DFT results

Crystal & Symmetry & System & experiment & Functional & Remark & Result \\
\hline
hcp Tc & - & - & - & AM05 & - & density of states N(E) averaged over approximately E$_F$ ± 0.2 eV 1.008 states/eV per atom; average v$_F$ 5.361 10⁵ m/s; polarization-averaged intraband plasma energy 8.389 eV; in-plane Drude plasma frequency 7.801 eV; intraband plasma frequency ω$_p$ (E ∥ c) 9.457 eV; direction-averaged ρλ 4.759 10⁻¹⁶ Ω m² \\
intermetallic NiAl & R$\bar{3}$m, No. 166 & started as CuPt type & NiAl (Pm-3m): shear modulus 70 GPa (single crystal, aggregate average of measured single-crystal constants); NiAl (Pm-3m): Young's modulus 183.1 GPa (ultrasonic pulse-echo) & AM05 & - & density of states N(E) averaged over approximately E$_F$ ± 0.2 eV 0.409 states/eV per atom; average v$_F$ 6.088 10⁵ m/s; G$_{VRH}$ 70.74 GPa; E$_{Hill}$ 184.8 GPa; elastic stiffness c11 252.8 GPa; elastic stiffness c12 107.5 GPa \\
yttrium vanadium sulfide YVS$_6$ & - & free-standing 2D crystal, +1.2% biaxial strain in its plane & - & LDA & doubtful: the average over energy may be far from the value at the Fermi level itself, and can even change the other way & density of states N(E) averaged over approximately E$_F$ ± 0.2 eV 0.330 states/eV per atom \\
NiAs-type BiPt & - & - & - & optB88-vdW & doubtful & density of states N(E) averaged over approximately E$_F$ ± 0.2 eV 0.530 states/eV per atom \\
platinum indium silicide Pt$_5$InSi & P4/mmm, No. 123 & - & - & r2SCAN & - & density of states N(E) averaged over approximately E$_F$ ± 0.2 eV 0.389 states/eV per atom \\
lanthanum nickel gallium arsenide La$_2$Ni$_2$GaAs & Imm2, No. 44 & +1% biaxial strain in the (001) plane & - & PBEsol & - & density of states N(E) averaged over approximately E$_F$ ± 0.2 eV 0.640 states/eV per atom; elastic strain energy 1.105 meV atom⁻¹; mean in-plane stress (negative in compression) 1.007 GPa \\
Au2CuInSn4 & P2/m & +2.25% uniaxial strain along [100], other dimensions held & - & PBEsol & - & density of states N(E) averaged over approximately E$_F$ ± 0.2 eV 0.432 states/eV per atom; elastic strain energy 3.535 meV atom⁻¹; σ$_{uniaxial}$ (tensile > 0) 2.363 GPa \\
L12 Al$_3$Sc & - & on the lattice of ScGa3 & - & LAK & - & density of states N(E) averaged over approximately E$_F$ ± 0.2 eV 0.267 states/eV per atom \\
barium ruthenium niobium oxide Ba$_2$RuNbO$_6$ & P4/mmm, No. 123 & +2.4% biaxial strain in the (110) plane & - & PBE & - & density of states N(E) averaged over approximately E$_F$ ± 0.2 eV 0.258 states/eV per atom; elastic strain energy 13.13 meV atom⁻¹; mean in-plane stress (negative in compression) 6.462 GPa \\
calcium palladium silicide CaPd$_2$Si$_2$ & I4/mmm, No. 139 & at 6 GPa & - & PBE & - & density of states N(E) averaged over approximately E$_F$ ± 0.2 eV 0.521 states/eV per atom \\
ordered Hf$_{0.75}$Ti$_{0.25}$N & R$\bar{3}$m, No. 166 & +3% biaxial strain in the (0001) plane & - & PBE & - & density of states N(E) averaged over approximately E$_F$ ± 0.2 eV 0.328 states/eV per atom \\
ZrTi3Si2Ge2 & Pm & at 12 GPa & - & PBE & - & density of states N(E) averaged over approximately E$_F$ ± 0.2 eV 0.371 states/eV per atom \\
titanium platinum silicide Ti$_3$PtSi$_4$ & Pm, No. 6 & -1.5% biaxial strain in the (001) plane & - & PBEsol & - & density of states N(E) averaged over approximately E$_F$ ± 0.2 eV 0.609 states/eV per atom; elastic strain energy 4.084 meV atom⁻¹; mean in-plane stress (negative in compression) -2.952 GPa \\
intermetallic ZrCd$_2$ & I4/mmm, No. 139 & +3% biaxial strain in the (001) plane, other dimensions held & - & revTPSS & - & density of states N(E) averaged over approximately E$_F$ ± 0.2 eV 0.689 states/eV per atom; average v$_F$ 5.016 10⁵ m/s \\
MoNbSe$_2$S$_2$ & P3m1, No. 156 & -1% uniaxial strain along [1-100] & - & PBE+D3(BJ) & - & density of states N(E) averaged over approximately E$_F$ ± 0.2 eV 0.466 states/eV per atom; elastic strain energy 1.135 meV atom⁻¹; σ$_{uniaxial}$ (tensile > 0) -1.700 GPa \\
Pt3NiSi4 & Pm & - & - & PBEsol & - & density of states N(E) averaged over approximately E$_F$ ± 0.2 eV 0.269 states/eV per atom \\